Simulation summary

Calculations on the point defect V(Pd)× (site 1 of 3) in Pd3Fe (I4/mmm) (32-site supercell) with DFT-PBEsol yield a density of states within about 0.4 eV of the Fermi level of 0.875 states/eV per atom, a spin polarisation near the Fermi level of -40.27 %, a net spin moment of the cell of 33.37 μB and a largest spin moment on one atom of 3.314 μB.

With r²SCAN+D3(BJ)-ATM, we obtain for the point defect Si(In) (site 1 of 2) in InZn3CuS5 (P1) (sublattice concentration 1/4) a computed widest gap near the Fermi level of 0.881 eV and a computed gap between filled and empty levels of 0.247 eV.

With hybrid DFT (HSE06), we obtain for the (100) face of CrTiHf2N4 (I-4m2) (slab thickness = 6.6 Å) a magnetic moment of 0.46 μB per atom.

With DFT (LDA), we obtain for Fe3Mn (P4/mmm) a density of states within about 0.2 eV of the Fermi level of 1.176 states/eV per atom, a mean Fermi velocity of 2.318 10⁵ m/s, a spin polarisation near the Fermi level of 40.11 % and a largest spin moment on one atom of 2.206 μB.

With DFT (LDA), we obtain for an isolated sheet of Mo2WSn2S10 (Cm) (number of layers: 2) a computed smallest direct gap of 0.496 eV.

With hybrid DFT (HSE06), we obtain for PdIrSr4 (C2/c) a computed band gap of 0.00 eV.

Calculations on Mn substituting for Pt in VPt3 (Pm-3m) (1 in 24) with DFT-PBEsol (remark: doubtful) yield a substitution energy of -0.13 eV.

With optB88-vdW, we obtain for Ir4InSe8 (I-4m2) a density of states within about 0.4 eV of the Fermi level of 0.508 states/eV per atom.

With DFT (r2SCAN), we obtain for the (001) face of Mn3P (Cmcm) (slab thickness = 8.6 Å) (remark: not the ground state) a computed band gap of 0.00 eV. As measured, bulk Mn3P (I-4) has a band gap of 0 eV (a metal, no gap).

With MACE-MPA-0 (machine-learned potential), we obtain for Nb substituting for Ta in Zr2TaWC4 (P2/m) (1 in 4) a substitution energy of 0.36 eV.

With DFT-PBEsol, we obtain for Ta5As2P3 (P-6m2) a density of states within about 0.4 eV of the Fermi level of 0.183 states/eV per atom.

With DFT-PBEsol, we obtain for the (010) surface of GdNbO4 (C2/c) (16.5 Å film) a surface energy of 1.22 J/m².

Calculations on copper aluminate spinel with optPBE-vdW yield a net spin moment of the cell of 7.999 μB and a largest spin moment on one atom of 0.633 μB.

With DFT (LDA), we obtain for GaMnLa3S7 (P6_3) (remark: not the ground state) a largest spin moment on one atom of 4.536 μB.

With hybrid DFT (HSE06), we obtain for the (11-20) face of RhKSe2 (R-3m) (slab thickness = 9.6 Å) an electron affinity of 3.22 eV.

With rev-vdW-DF2, we obtain for Mo2NbSSe5 (Cm) a formation energy of -0.80 eV per atom.